{"compound": "Sc2CuInO5", "space_group": "P3m1, No. 156", "system": "at 9 GPa", "method": "HSE", "calculated E_g [eV]": 0.32}
{"compound": "Mg3Y3RhAgCu", "space_group": "P-6, No. 174", "method": "HSE", "calculated E_g [eV]": 0.00}
{"compound": "tetragonal LiYO2", "space_group": "I41/amd, No. 141", "method": "HSE", "calculated E_g [eV]": 5.97}
{"compound": "V6Cr5Tl", "space_group": "Immm, No. 71", "method": "HSE", "calculated E_g [eV]": 0.00}
{"compound": "C8H26Al2N4", "space_group": "P-1", "system": "+1% biaxial strain in the (001) plane", "method": "r2SCANh", "calculated E_g [eV]": 4.85}
{"compound": "Ca3Nb2TiO9", "space_group": "P-3m1", "method": "GGA-PBEsol", "calculated E_g [eV]": 0.00}
{"compound": "Nb2ZrSe6", "space_group": "C2/m, No. 12", "method": "HSE06+D3(BJ)", "calculated E_g [eV]": 0.00}
{"compound": "Cd2HgO3", "space_group": "Imm2, No. 44", "method": "GGA-PBEsol", "calculated E_g [eV]": 0.00}
{"compound": "copper(I) cyanide (CuCN)", "space_group": "R3m, No. 160", "method": "TASK", "calculated E_g [eV]": 2.74}
{"compound": "CsRbPtH4", "space_group": "I-4m2, No. 119", "system": "+2% uniaxial strain along [100]", "method": "r2SCAN0", "calculated E_g [eV]": 4.43}
{"compound": "BaIrPtO6", "space_group": "P312", "system": "+1% biaxial strain in the (0001) plane, other dimensions held", "method": "LDA", "calculated E_g [eV]": 0.00}
{"compound": "ordered CdS0.5Te0.5", "space_group": "R3m, No. 160", "method": "r²SCAN", "calculated E_g [eV]": 0.49}
{"compound": "silver aluminum sulfide (AgAlS2)", "space_group": "Pna21, No. 33", "system": "-1.5% uniaxial strain along [001]", "method": "r²SCAN", "calculated E_g [eV]": 2.72, "experiment": "unstrained AgAlS2 (chalcopyrite, I-42d): band gap = 3.13 eV"}
{"compound": "AlGa4NP4", "space_group": "P1, No. 1", "system": "-2.4% biaxial strain in the (001) plane, other dimensions held", "method": "HSE", "calculated E_g [eV]": 2.19}
{"compound": "silver chromium thiophosphate (AgCrP2S6)", "space_group": "P2/c, No. 13", "method": "PBEsol+DMFT", "remark": "not the ground state", "calculated E_g [eV]": 1.13, "experiment": "optical gap = 1.32 eV (300 K, absorption onset from transmission and reflection)"}
{"compound": "BiGa2FeO6", "space_group": "R3, No. 146", "method": "TASK", "remark": "not the ground state", "calculated E_g [eV]": 1.73}
{"compound": "ordered SnS0.75Te0.25", "space_group": "Amm2, No. 38", "system": "on the lattice of Pb4S3Te", "method": "M06-HF", "remark": "doubtful", "calculated E_g [eV]": 3.80}
{"compound": "Y4Cu4Se3STe4", "space_group": "Pm, No. 6", "method": "rVV10", "calculated E_g [eV]": 1.10}
{"compound": "GaIn4P2As3", "space_group": "R3m, No. 160", "method": "HSE", "calculated E_g [eV]": 0.69}
{"compound": "Sr3Bi2S4Te2", "space_group": "R-3m, No. 166", "method": "HSE06+D3(BJ)", "calculated E_g [eV]": 1.35}
{"compound": "Zn4P6N12O", "space_group": "I-43m", "method": "HSE", "calculated E_g [eV]": 4.62}
{"compound": "Ag5Zn2", "space_group": "I4/mmm, No. 139", "method": "GGA-PBEsol", "calculated E_g [eV]": 0.00}
{"compound": "wolframite-type gallium tantalate", "system": "+2% biaxial strain in the (001) plane", "method": "r2SCANh", "calculated E_g [eV]": 4.94, "experiment": "unstrained GaTaO4 (P2/c): band gap = 4.61 eV (powder, diffuse reflectance)"}
{"compound": "Pd5AuSn3", "space_group": "P63/mcm, No. 193", "system": "at 7.5 GPa", "method": "r2SCAN+SOC", "calculated E_g [eV]": 0.00}